DFT results

## T′-La$_2$PdO$_4$ (No. 139), at 8 GPa
PET-OMat-S (machine-learned potential) results
V/N: 14 Å³ per atom
experimental value: La2PdO4 (I4/mmm) at ambient pressure: volume 14.82 Å³/atom (diffraction)

## tetragonal CsO2 (I4/mmm), -2.4% biaxial strain in the (001) plane
r²SCAN results
lowest optical-branch frequency at the BZ center (negative for an imaginary mode): 156.6 cm^-1

## ZrPtSi (No. 62), +5.4% shear strain between [001] and [010]
GGA-PBE results
remark: without LO-TO splitting
ω$_{max}$(Γ): 384 cm^-1

## layered perovskite Sr2RuO4 (I4/mmm)
SevenNet-0 (machine-learned potential) results
formation energy from the elements: -2.1 eV per atom

## PbSrHf$_2$O$_6$ (No. 225)
GGA-PBEsol results
V/N: 14 Å³ per atom

## cubic perovskite SrNbO3 (Pm-3m)
GGA-PBE results
polycrystalline P-wave velocity: 7.107 km s⁻¹
shear sound speed (polycrystalline): 3.851 km s⁻¹
Debye temperature from elastic constants: 538.6 K

## cubic calcium zirconate (No. 221)
GGA-PBEsol results
V/N: 14 Å³ per atom
experimental value: volume 12.99 Å³/atom (diffraction)

## HfZr (No. 187), at 3 GPa
rev-vdW-DF2 results
theoretical band gap: 0.0 eV

## R8 Si (R-3), +1% uniaxial strain along [0001]
GGA-PBE results
strain energy per atom: 0.673 meV per atom
longitudinal stress in uniaxial tension (+) or compression (−): 1.193 GPa

## TaNbO$_4$ (No. 14), +1.2% biaxial strain in the (100) plane
r²SCAN results
d$_{max}$ from Nb to its first coordination shell: 2.104 Å
out-of-plane strain ε$_⊥$ for the (100) orientation: -1.178 %

## alpha-sodium cobalt oxide, -1.5% uniaxial strain along [0001]
GGA-PBEsol results
remark: doubtful
average high-frequency dielectric constant: 8.242
directionally averaged long-wavelength refractive index: 2.871

## Fe$_7$Co$_4$Ni$_3$ (No. 123), -2.25% uniaxial strain along [001]
CHGNet 0.3.0 (machine-learned potential) results
strain energy per atom: 1.476 meV per atom
longitudinal stress in uniaxial tension (+) or compression (−): -2.065 GPa

## NiMo (No. 221)
EAM (force field) results
V/N: 14 Å³ per atom

## ScPb$_2$NbO$_6$ (No. 25)
MS2 results
formation energy from the elements: -2.4 eV per atom

## WMoN$_2$ (No. 194)
PET-OMat-S (machine-learned potential) results
G$_{VRH}$: 200.4 GPa
Young's modulus (Voigt–Reuss–Hill average): 510.9 GPa
elastic constant C$_{11}$: 615.5 GPa
elastic constant C$_{12}$: 267.2 GPa
elastic constant C$_{13}$: 226.3 GPa
elastic constant C$_{33}$: 738.1 GPa

## NaCO2 (P21/c)
GGA-PBEsol results
V/N: 12 Å³ per atom
experimental value: volume 11.92 Å³/atom (295 K, diffraction)